DFT results

1. orthorhombic Na₆CS (Pmmm, orthorhombic), 1.5 GPa: PET-MAD-S 1.6 (machine-learned potential) volume 25 Å³/atom
2. 1T-SnSSe, P3m1 site ordering, fraction of unlike pairs = 50%: PET-OMat-S+D3(BJ) (machine-learned potential) volume 24 Å³/atom
3. monoclinic YSc₂N₃ (C2/m, monoclinic), +0.75% uniaxial strain parallel to [010]: PET-OMat-S (machine-learned potential) volume 13 Å³/atom
4. SrAg2Si2 (I4/mmm), at 3 GPa: LDA volume 19 Å³/atom; vs experiment: SrAg2Si2 (I4/mmm) at ambient pressure: volume = 20.11 Å³/atom (diffraction)
5. orthorhombic W₃Ag (Cmmm, orthorhombic), 4.5 GPa: r2SCAN volume 16 Å³/atom
6. rhombohedral Ti₂NbVN₄ (R3m, rhombohedral), under biaxial strain of +1.5% in the (101̄0) plane: GFN1-xTB (tight binding) volume 8 Å³/atom
7. rhombohedral In₃GaP₄ (R3m, rhombohedral): PBEsol volume 24 Å³/atom
8. monoclinic SnGe₃O₈ (C2, monoclinic): PBEsol volume 15 Å³/atom
9. hexagonal TiC (P6₃/mmc, hexagonal), under biaxial strain of -2% in the (101̄0) plane: GFN1-xTB (tight binding) volume 11 Å³/atom; vs experiment: unstrained TiC (Fm-3m): volume = 10.13 Å³/atom (diffraction)
10. cubic FeCoPd₂ (Fm3̄m, cubic): PBEsol volume 13 Å³/atom
11. monoclinic Lu₂GaAlO₆ (C2/m, monoclinic): PBE+D3(BJ) volume 11 Å³/atom
12. NaBiO2 (R-3m): PBE volume 19 Å³/atom; vs experiment: NaBiO2 (C2/c): volume = 15.60 Å³/atom (diffraction)
13. WMo4 (Fmmm), -1% biaxial strain in the (001) plane: MACE-MPA-0 (machine-learned potential) volume 16 Å³/atom
14. monoclinic HfZr₃O₈ (C2/m, monoclinic): LDA volume 11 Å³/atom
15. trigonal AuGaSe₂ (P3m1, trigonal), 2 GPa: PET-OMat-S (machine-learned potential) volume 26 Å³/atom
16. InGa2N3 (P3m1): PET-OMat-S+D3(BJ) (machine-learned potential) volume 13 Å³/atom
17. trigonal HfPtSe₂Te₂ (P3m1, trigonal): r2SCAN+rVV10 volume 26 Å³/atom
18. willemite-II Si₃N₄ (I4̄3d, cubic): PBEsol volume 10 Å³/atom; vs experiment: Si3N4 (P63/m): volume = 10.40 Å³/atom (295 K, diffraction)
19. trigonal CaMg₂As₂ (P3̄m1, trigonal), under biaxial strain of -0.8% in the (0001) plane: PBE+D4 (remark: doubtful: the cell isn't fully relaxed) volume 23 Å³/atom; vs experiment: unstrained CaMg2As2 (P-3m1): volume = 23.26 Å³/atom (diffraction)
20. monoclinic AlPO₄ (P2₁, monoclinic): PBEsol volume 16 Å³/atom; vs experiment: AlPO4 (P3121): volume = 12.89 Å³/atom (diffraction)
21. alpha-Mg₃Bi₂ (P3̄m1, trigonal): SevenNet-l3i5 (machine-learned potential) volume 29 Å³/atom
22. trigonal ScInN₂ (P3m1, trigonal), under biaxial strain of -1.5% in the (0001) plane: PET-OMat-S+D3(BJ) (machine-learned potential) volume 15 Å³/atom
23. stannite-type Cu₂MnSnS₄, under biaxial strain of +0.75% in the (100) plane: PBE volume 21 Å³/atom
24. InGaN2 (R-3m), at 16 GPa: PBEsol volume 10 Å³/atom